The (010) surface of Ti4N (Cmmm) was studied in DFT (r2SCAN), where its surface energy equals 2.2 J/m2. Zr5RbS8 (C2/m) was studied in DFT (r2SCAN), where its bulk modulus equals 59 GPa. Cu2NiSc8 (C2/m) was studied in DFT (r2SCAN), where its bulk modulus equals 74 GPa. a NbPr3O4I6(10-10) slab (P6_3/m) was studied in band alignment in G0W0 (on r2SCAN's bands) (remark: 4f levels left out), where its ionisation energy by G0W0 equals 7.52 eV and its electron affinity by G0W0 at the most stable face equals 4.62 eV. InHgCuTe3 (Cm) was studied in r2SCAN+rVV10, where its energy of formation equals -0.3 eV/atom. LiCuTe (F-43m) was studied in r2SCAN+rVV10, where its shear modulus equals 36 GPa and its Young's modulus equals 89 GPa. Within DFT (r2SCAN), Sr6Mg23 (Fm-3m) is found to have a mean energy of a set of vacancies of 1.13 eV. Al2NiYb (Cmcm) was studied in DFT (r2SCAN), where its volume equals 18 Å³/atom. In the lab, it shows a volume of 17.04 Å³/atom (293 K, diffraction). Within r2SCAN+rVV10, SnZrY (I4/mmm) is found to have a bulk modulus of 79 GPa. Gd2SBr2 (R-3m) was studied in r2SCAN+rVV10, where its largest atomic moment equals 7.04 μB, its magnetisation equals 0.00 T, its size of the spin polarisation at Fermi level equals 0.00 % and its lead of parallel spins over the best other order equals -44 meV per magnetic atom. MgInGaO4 (P4122) was studied in hybrid DFT (HSE06), where its net moment equals 0.0 μB/atom. Within HSE06 with spin-orbit coupling where it matters, at 300 K, Ruddlesden-Popper Al2La2SrO7 (I4/mmm) is found to have a density-of-states mass of the electrons in HSE06 of 0.76 mₑ. Within DFT (r2SCAN), Fe2SmSiC (Cmcm) is found to have a bulk modulus of 137 GPa. SnTi2Sc (Cmcm) (face: (1 3 1)) was studied in DFT (r2SCAN), where its surface energy of the lowest termination of (131) equals 1.50 J/m². Nb15IrN16 (Fmm2) was studied in DFT (r2SCAN), where its net moment equals 0.0 μB/atom. Within DFT (r2SCAN), IrRu8Al7O32 (P-1) (remark: the magnetic order is undecided) is found to have a largest atomic moment of 1.41 μB and a magnetisation of 0.00 T.